First-principles data

| Formula | Symmetry | Case | Functional | Remark | Result | measured |
|---|---|---|---|---|---|---|
| VTiC | I-42d | - | r2SCAN | - | N(E) within ~0.4 eV of E_F 0.520 states/eV per atom | - |
| Al2AgAsTe2 | I-4m2 | - | r2SCAN | - | electron band mass 0.16 m0 | - |
| Hg2Cd3MgSe6 | P3m1 | - | r2SCAN+D3(BJ)-ATM+SOC | - | electron band mass 0.06 m0 | - |
| RbAsS2 | Cc | +1% biaxial strain in the (010) plane | SCAN+rVV10 | - | computed smallest valence-to-conduction band gap at the same k-point 2.238 eV | - |
| Mg3ZnS3Se | R3m | +0.5% biaxial strain in the (11-20) plane | r2SCAN | - | (11-20) out-of-plane strain -0.418 % | - |
| Cu3AsS4 | P-43m | +0.8% biaxial strain in the (001) plane | PBEsol+D3 | - | computed electronic band gap 0.00 eV | unstrained Cu3AsS4 (enargite, Pmn21): band gap = 1.28 eV |
| CdSnS2 | C2 | - | r2SCAN | doubtful: it relaxed to a cell whose proportions differ from the given one's by over 8% | formation energy -0.56 eV/atom | - |
| HfAg3KSe4 | P-43m | - | HSE06 | doubtful: it includes the strain energy of another functional's geometry | formation energy -0.88 eV/atom | - |
| Sn3HfO8 | P-4m2 | -1.5% uniaxial strain along [001] | PBEsol | - | static dielectric constant 10.3 | - |
| WF3 | C2/m | - | r2SCAN | - | computed electronic band gap 0.65 eV | - |
| bismuth indate | R-3 | - | MACE-MPA-0 (machine-learned potential) | - | formation energy -1.51 eV/atom | - |
| SnPt | Pnma | - | LDA | doubtful: it includes the strain energy of another functional's geometry | formation energy -0.55 eV/atom | SnPt (P63/mmc): formation enthalpy = -117.2 kJ/mol, or -0.6071 eV/atom (298 K, direct calorimetry) |
| AuCoCaGe2 | F222 | - | optB86b-vdW | - | net magnetization 0.26 μB/atom | - |
| Zr2Cu3Si | R-3m | - | PET-OMat-S (machine-learned potential) | - | lowest Γ-point phonon frequency excluding acoustic modes (imaginary reported as negative) 113.6 cm⁻¹ | - |
| Zn7MgSSe7 | P3m1 | - | PBEsol | - | formation energy -0.74 eV/atom | - |
| SrPbCl4 | R-3m | 1 + 1 superlattice | PBEsol | - | K_0 41 GPa | - |